DFT-PBEsol gives Ba2In2O5 (Ima2, no. 46) ([100] axis strained uniaxially by -1.5%) a calculated band-gap energy of 1.00 eV. Experiment gives Ba2In2O5 (Ima2) an optical gap of 2.94 eV (at an unstated temperature, by diffuse reflectance spectroscopy, on a polycrystal).

PET-MAD-S 1.6 (machine-learned potential) gives WTaGe2Si2 (P4mm, no. 99) a lowest Γ-point phonon frequency excluding acoustic modes (imaginary reported as negative) of 121.6 1/cm.